Simulation summary

Pt₂Ni₃Ge₂Si₃ in #156 by PET-OMat-S (machine-learned potential) → lowest zone-centre optic mode frequency (negative when imaginary) 38.89 cm-1
L12 Pt3Fe in Pm-3m by LDA (remark: not the ground state) → V/N 14.0 A^3/atom; vs measured: volume 14.42 Å³/atom (diffraction)
K2NaAlF6 in Fm-3m, +1% biaxial strain in the (111) plane by r2SCAN → lowest zone-centre optic mode frequency (negative when imaginary) 55.79 cm-1, mean electronic dielectric constant ε∞ 1.938, orientationally averaged refractive index in the long-wavelength limit 1.392, birefringence Δn (ne − no) 0.000; vs measured: unstrained K2NaAlF6 (Fm-3m): refractive index 1.376 (at 589 nm)
Ga₃Al₂P₄As in #8 by PBEsol → shortest P nearest-neighbour distance 2.354 Å, largest P–ligand distance in the first coordination shell 2.373 Å